Computed values

GGA-PBE run on Al3Cu3Ta4Si2 [Pm] finished: total magnetic moment per atom = 0.00 μ_B/atom
r2SCAN meta-GGA run on Ag2RuO6As [C2/m] finished: calculated smallest direct band-gap energy Eg,dir = 0.66 eV
r2SCAN meta-GGA run on Ga2BeO4 [Fd-3m] finished: total magnetic moment per atom = 0.00 μ_B/atom
r2SCAN+U fit to orders run on TlSr2MnO5 [Ima2], transition: Néel finished: paramagnetic Curie temperature θp by total-energy mapping of magnetic orders = -348 K, magnon bandwidth W from a fit to the energies of magnetic configurations = 39 meV, spin-wave velocity vsw from exchange constants fitted to different magnetic orders = 22.8 km/s
r2SCAN meta-GGA run on Ga2Ir3Fe3 [P4/mmm] finished: mass density = 13.85 g/cm³, energy relative to competing phases = 12 meV/atom, atomization energy per atom = 5.44 eV atom⁻¹, N(EF) = 0.27 per eV per atom
r2SCAN+U run on FeCu2F9 [P-3m1] finished: average volume per atom = 13.3 Å³ per atom
GGA-PBE run on In4SrAs4 [P-3m1] finished: total magnetic moment per atom = 0.00 μ_B/atom
the free ion's multiplets run on UCoSi2 [Cmcm] finished: μ_eff (free f ion, 300 K) = 3.7 Bohr magnetons
r2SCAN meta-GGA run on Mn5MgAs4 [Cm] finished: maximum on-site magnetic moment = 4.12 Bohr magnetons, magnetisation μ0M = 0.00 T, energy of the lowest non-ferromagnetic order relative to the ferromagnetic state = -370 meV per magnetic atom
r2SCAN+rVV10 run on V2CsF7 [Cmcm] finished: mass density = 3.92 g/cm³, energy relative to competing phases = 17 meV/atom, atomization energy per atom = 4.98 eV atom⁻¹
DD-RSH-CAM with spin-orbit coupling run on Mg2PI [R-3m] finished: calculated DD-RSH-CAM Eg(min. direct) − Eg(fundamental) = 0.64 eV
r2SCAN meta-GGA run on RuMnSr2Ge2 [P4/nmm] finished: maximum on-site magnetic moment = 4.02 Bohr magnetons, magnetisation μ0M = 0.00 T, magnitude of the spin polarization at the Fermi level = 0.0 %, energy of the lowest non-ferromagnetic order relative to the ferromagnetic state = -290 meV per magnetic atom
r2SCAN meta-GGA run on Ti3ZrSb2 [P-3m1] finished: total magnetic moment per atom = 0.00 μ_B/atom
r2SCAN+rVV10 run on ThNaPo2 [Fm-3m] finished: total magnetic moment per atom = 0.23 μ_B/atom
GGA-PBE run on sodium gadolinium sulfide (NaGdS2) [R-3m] finished: maximum on-site magnetic moment = 6.89 Bohr magnetons, magnetisation μ0M = 0.00 T, energy of the lowest non-ferromagnetic order relative to the ferromagnetic state = -5 meV per magnetic atom [experimental value: saturation moment per atom 1.8 μB (powder, 0.5 K, SQUID magnetometry)]
r2SCAN meta-GGA run on Ba2SbAs [P212121] finished: average volume per atom = 40.1 Å³ per atom
r2SCAN+rVV10 run on Cu2Cs2Cl5 [P4/mmm] finished: maximum on-site magnetic moment = 0.37 Bohr magnetons, magnetisation μ0M = 0.00 T, magnitude of the spin polarization at the Fermi level = 0.0 %, energy of the lowest non-ferromagnetic order relative to the ferromagnetic state = -13 meV per magnetic atom
GGA-PBE run on Cu3O4 [P21/c] finished: mass density = 5.52 g/cm³, atomization energy per atom = 3.78 eV atom⁻¹, N(EF) = 0.44 per eV per atom
r2SCAN+rVV10 run on YOHSe [P3m1] finished: mass density = 5.22 g/cm³, atomization energy per atom = 5.22 eV atom⁻¹
r2SCAN+rVV10 run on K5Na3Pt4As8 [Amm2] finished: average volume per atom = 21.9 Å³ per atom
r2SCAN meta-GGA run on KPt2Zn2 [P-3m1] finished: E_form = -0.10 eV atom⁻¹
r2SCAN meta-GGA run on TcP4 [P-1] finished: total magnetic moment per atom = 0.00 μ_B/atom
r2SCAN+U+rVV10 run on potassium pentafluoromanganate(III) (K2MnF5) [C2/m] finished: E_form = -2.92 eV atom⁻¹
HSE06 hybrid DFT run on vanadium monoxide (VO) [C2/m] finished: calculated smallest direct band-gap energy Eg,dir = 3.45 eV